formula, space group, system, method, remark, result, experiment
BaYB12 (barium yttrium boride), Fm-3m, "neutral B vacancy (V_B), cell size N_atoms = 56", r2SCAN+D3(BJ), -, density of states within about 0.4 eV of the Fermi energy 0.094 states/eV per atom, -
Zr2CoNi, P21/m, -, EAM (force field), doubtful: it relaxed to a cell whose proportions differ from the given one's by over 8%; without LO-TO splitting, top zone-centre optical mode 277 cm^-1, -
Sn4S3Se4Te, Pm, "neutral S-on-Sn antisite (next to 4 S and 2 Se), 24-atom cell, from the pure elements", HSE06+D3(BJ), doubtful: it includes the strain energy of another functional's geometry, formation energy E_f 2.8 eV, -
K2VBr6, Fm-3m, "(111) surface, 5.9 Å film", PBEsol, -, net spin moment 0.1 μB per atom, -
intermetallic CaPtPdAl2, P4/nmm, "neutral Pt-on-Al antisite (Pt_Al) (4-fold site), cell size N_atoms = 30", r2SCAN+SOC, -, density of states within about 0.4 eV of the Fermi energy 0.424 states/eV per atom, -
TiWCr2N2 (titanium tungsten chromium nitride), P4mm, "(110) surface plane, film thickness 8.3 Å", HSE12+SOC, -, electron work function 3.8 eV, -
DyTaO4, P2/c, "(010) surface, 5.4 Å film", r2SCAN, not the ground state, calculated band gap 0.9 eV, -
Y3WO7 (yttrium tungsten oxide), C222_1, "neutral Y-on-W antisite (Y_W), cell size N_atoms = 44", r2SCAN, -, density of states within about 0.4 eV of the Fermi energy 0.173 states/eV per atom, -
CsYMnBr6 (cesium yttrium manganese bromide), P312, "(11-20) surface plane, film thickness 14.0 Å", EV93, -, net spin moment 0.6 μB per atom, -
CaSi3 (calcium silicide), I4/mmm, "Ti substitutional on Ca (Ti_Ca) (17-fold site), 1 out of 16", PBEsol, -, density of states within about 0.4 eV of the Fermi energy 0.365 states/eV per atom, -
VSe2 (vanadium selenide), Cmce, "2D slab, number of layers: 2", LDA, -, electron work function 5.8 eV, "VSe2 (P-3m1): work function 5 eV (film, 1 layer, 300 K, synchrotron photoemission)"
ordered Si0.75Ge0.25SSe, P1, -, HSE12, doubtful: it includes the strain energy of another functional's geometry, ΔE_mix vs. P21/c SiSSe and P21/c GeSSe -0.211 meV atom⁻¹, -